DFT results

TaVGa [Imma, #74] by DFT-PBEsol => lowest zone-center optical phonon frequency (negative if imaginary) 109.7 cm⁻¹
Fr₂Ga₂As₂O [C2/m, #12] by r2SCANh => mean atomic volume 27.6 Å³ per atom
In₂GaAlO₆ [P6̄m2, #187], (0001) plane strained biaxially by +1.6% by hybrid DFT (HSE06) => calculated band gap 3.37 eV
Al₂P₂Se₅S [Cm, #8] by HSE06+D3(BJ) => formation enthalpy -0.43 eV atom⁻¹
AuCu₄Pd [F4̄3m, #216] by hybrid DFT (HSE06) => calculated band gap 0.00 eV
LaCd₂HgSi [I4mm, #107] by DFT (r2SCAN) => lowest zone-center optical phonon frequency (negative if imaginary) 52.02 cm⁻¹
ceria (cerium dioxide), (001) plane strained biaxially by +1% by LAK => mean atomic volume 14.0 Å³ per atom [experiment: unstrained CeO2 (Fm-3m): volume 13.18 Å³/atom (298 K, diffraction)]
GeSi5C2 [P3m1] by DFT-PBEsol => formation enthalpy 0.35 eV atom⁻¹
ordered Hf₀.₅Ti₀.₅Se₂ [P2/m, #10], at 2 GPa by vdW-DF2 => electronic DOS in a window of about ±0.2 eV centered on the Fermi energy 0.200 states/eV per atom
In₂SnPb [I4̄m2, #119] by SOGGA => calculated band gap 0.00 eV
titanium orthosilicate [F4̄3m, #216] by DFT-PBEsol => lowest zone-center optical phonon frequency (negative if imaginary) 18.80 cm⁻¹, mean electronic dielectric constant ε_∞ 2.597, n_∞ (orientational average) 1.612, refractive index difference n_e − n_o 0.000
zinc-blende aluminum arsenide, (001) plane strained biaxially by +0.75% by DFT (r2SCAN) => lowest zone-center optical phonon frequency (negative if imaginary) 354.8 cm⁻¹, average κ_L at 300 K 101.3 W/m·K, κ_ph(300 K) perpendicular to the c axis 102.1 W/m·K, lattice contribution to the c-axis thermal conductivity at 300 K 99.80 W/m·K, mean κ_lat of the monoisotopic crystal at T = 300 K 101.3 W/m·K [experiment: unstrained AlAs (F-43m): thermal conductivity 0.8 W/(cm K) (300 K); unstrained AlAs (zincblende, F-43m): thermal conductivity 91 W/(m K) (300 K)]
MgB2GeN4 [I-42m], -1.2% uniaxial strain along [100] by DFT (r2SCAN) (remark: without LO-TO splitting) => highest optical phonon frequency at Γ 942 cm⁻¹
zinc metagermanate ilmenite by MACE-MPA-0 (machine-learned potential) => mean atomic volume 10.3 Å³ per atom
Hf2SnS4Se2 [Cm] by r2SCAN+D3(BJ) => average bond length from Se to its 3 closest atoms 2.678 Å
Ti₄NbC₄ [I4/m, #87] by hybrid DFT (HSE06) => formation enthalpy -0.94 eV atom⁻¹
CdHgZn₂S₄ [Cm, #8], +1.5% strain along [010], no Poisson relaxation by DFT-PBEsol (remark: doubtful) => mean electronic dielectric constant ε_∞ 7.056, n_∞ (orientational average) 2.656
ordered Ta₀.₅Nb₁.₅Se [P4mm, #99], (001) plane strained biaxially by +1.5% by TPSS => electronic DOS in a window of about ±0.2 eV centered on the Fermi energy 0.581 states/eV per atom
TaNb6Zn [Pm-3] by DFT (r2SCAN) (remark: doubtful) => ρ(300 K) 122.3 μΩ cm
Mg₂HgZn₃O₆ [P3m1, #156] by HSEsol => mean atomic volume 12.3 Å³ per atom
Sn₃Cu₂In [P6̄m2, #187] by DFT (LDA) => formation enthalpy 0.14 eV atom⁻¹
BaMg₂SeS₂ [Immm, #71], +1.5% uniaxial deformation along [001] by DFT-PBEsol => lowest zone-center optical phonon frequency (negative if imaginary) 48.26 cm⁻¹, mean electronic dielectric constant ε_∞ 5.541, n_∞ (orientational average) 2.354
SiCN₂ [Pmn2₁, #31], +3% equibiaxial strain in (001), other strain components zero by DD-r2SCANH => calculated band gap 3.30 eV
Cd₄Hg₂S₃TeSe₂ [Cm, #8] by hybrid DFT (HSE06) => calculated direct gap E_g,dir 0.724 eV
Li₂PtS₂ [Cmc2₁, #36] by DFT-PBEsol => speed of sound (shear waves, polycrystal) 1.560 km s⁻¹, Θ_D (elastic) 207.9 K
ZrHgTe₂ [R3̄m, #166] by DFT (r2SCAN) => mean atomic volume 32.9 Å³ per atom
aluminum diboride [P6/mmm, #191], +2.4% strain along [112̄0], no Poisson relaxation by DFT (r2SCAN) => calculated band gap 0.00 eV
Al₂B [P3̄m1, #164] by SCAN+rVV10 => mean atomic volume 12.6 Å³ per atom
Cu₂HgSnSe₃Te [Cm, #8], (010) plane strained biaxially by -0.5% by DFT-PBEsol => electronic DOS in a window of about ±0.2 eV centered on the Fermi energy 0.089 states/eV per atom, elastic strain energy 0.377 meV/atom, mean in-plane stress σ_∥ (positive = tensile) -0.467 GPa
MgAg₂TiSe₄ [I4̄, #82], [110]–[001] shear strain: +0.75% by DFT (r2SCAN) => lowest zone-center optical phonon frequency (negative if imaginary) 27.01 cm⁻¹
GaGe₃C₃N [Pm, #6], keeping the GaSi₃C₃N lattice by DFT-PBEsol (remark: without LO-TO splitting) => highest optical phonon frequency at Γ 885 cm⁻¹
MgHfIrIn [F4̄3m, #216] by DFT (r2SCAN) (remark: without LO-TO splitting) => highest optical phonon frequency at Γ 290 cm⁻¹